Calculated properties

rev-vdW-DF2 run on trigonal MoSnS4 in P-3m1, #164 finished: density of states N(E) averaged over approximately EF ± 0.2 eV = 0.236 states/eV per atom
LAK run on tetragonal PdAuAg6 in P4/mmm, #123, ε_biax = -0.8% in the (001) plane finished: density of states N(E) averaged over approximately EF ± 0.2 eV = 0.232 states/eV per atom
WC run on cubic MnAl in Pm-3m, #221, fixed MnPt cell (remark: doubtful) finished: density of states N(E) averaged over approximately EF ± 0.2 eV = 1.015 states/eV per atom, average Fermi velocity = 2.904 10⁵ m/s, spin polarisation near the Fermi level = -20.42 %
DFT-PBE run on trigonal Pb2GeSn in P3m1, #156, at p = 2 GPa finished: density of states N(E) averaged over approximately EF ± 0.2 eV = 0.389 states/eV per atom
DFT-r2SCAN run on tetragonal TiHfCN in P4/mmm, #123, ε_biax = +0.5% in the (001) plane finished: density of states N(E) averaged over approximately EF ± 0.2 eV = 0.279 states/eV per atom, average Fermi velocity = 7.029 10⁵ m/s
DFT-PBE run on BaMn2P2 in I4/mmm finished: density of states N(E) averaged over approximately EF ± 0.2 eV = 0.601 states/eV per atom, spin polarisation near the Fermi level = -36.72 %, largest atomic spin magnetic moment = 1.443 Bohr magnetons [experiment: BaMn2P2 (ThCr2Si2-type tetragonal, I4/mmm): ordered moment = 4.2 μB (powder, for Mn, neutron diffraction)]
DFT-r2SCAN run on trigonal ZrMoCN in P-3m1, #164 finished: density of states N(E) averaged over approximately EF ± 0.2 eV = 0.551 states/eV per atom
DFT-PBE run on monoclinic Ca2HfRuO6 in C2/m, #12, fixed Sr2HfRuO6 cell finished: density of states N(E) averaged over approximately EF ± 0.2 eV = 0.347 states/eV per atom, spin polarisation near the Fermi level = -99.95 %, largest atomic spin magnetic moment = 1.119 Bohr magnetons